{"compound": "CsCl-type ScPd", "method": "r²SCAN0", "lattice constant a [Å]": 3.289, "observed": "a = 3.282 Å (CsCl type)"}
{"compound": "TlTaS3", "space_group": "Pnma", "method": "DFT-r2SCAN", "lattice constant a [Å]": 9.343, "length of lattice vector b [Å]": 3.524, "length of lattice vector c [Å]": 14.469, "observed": "a = 9.228, b = 3.503, c = 14.209 Å (diffraction, on the paper's own axes)"}
{"compound": "spinel cadmium iron oxide", "method": "revTPSS", "lattice constant a [Å]": 8.723, "observed": "a = 8.748 Å (spinel)"}
{"compound": "LaV2Al20", "space_group": "Fd-3m", "method": "DFT-r2SCAN", "lattice constant a [Å]": 14.476, "observed": "a = 14.622 Å (CeCr2Al20-type cubic, powder, 300 K, X-ray diffraction)"}
{"compound": "Hf5Sn3", "space_group": "P6_3/mcm", "method": "vdW-DF2", "lattice constant a [Å]": 8.604, "length of lattice vector c [Å]": 5.843, "observed": "a = 8.376, c = 5.737 Å (diffraction)"}
{"compound": "Na7Co2O6", "space_group": "C2/c", "method": "MS2", "lattice constant a [Å]": 14.534, "length of lattice vector b [Å]": 5.707, "length of lattice vector c [Å]": 10.509, "angle β between lattice vectors a and c [deg]": 105.16}
{"compound": "strontium tetraborate", "space_group": "Pmn2_1", "method": "vdW-DF3-opt2", "lattice constant a [Å]": 10.718, "length of lattice vector b [Å]": 4.432, "length of lattice vector c [Å]": 4.243, "observed": "a = 10.724, b = 4.447, c = 4.239 Å (diffraction, on the paper's own axes)"}
{"compound": "dimanganese silicate olivine", "method": "PBE+U", "lattice constant a [Å]": 10.794, "length of lattice vector b [Å]": 6.336, "length of lattice vector c [Å]": 4.967, "observed": "a = 10.599, b = 6.253, c = 4.901 Å (neutron powder diffraction, on the paper's own axes)"}
{"compound": "Fe2P-type Pt2Ge", "space_group": "P-62m", "method": "DFT (LDA)", "lattice constant a [Å]": 6.712, "length of lattice vector c [Å]": 3.442, "observed": "a = 6.68, c = 3.53 Å (Fe2P type)"}
{"compound": "Ba2SmInTe5", "space_group": "Cmc2_1", "method": "DFT-r2SCAN", "lattice constant a [Å]": 4.596, "length of lattice vector b [Å]": 20.573, "length of lattice vector c [Å]": 14.333, "observed": "a = 4.535, b = 20.151, c = 14.086 Å (153 K, diffraction, on the paper's own axes)"}
{"compound": "LiLuF4", "space_group": "I41/a", "method": "SCAN", "lattice constant a [Å]": 5.104, "length of lattice vector c [Å]": 10.476, "observed": "a = 5.132, c = 10.59 Å (scheelite type)"}
{"compound": "EuIr2Si2", "space_group": "I4/mmm", "method": "r²SCAN0", "lattice constant a [Å]": 4.088, "length of lattice vector c [Å]": 10.317, "observed": "a = 4.074, c = 10.108 Å (diffraction)"}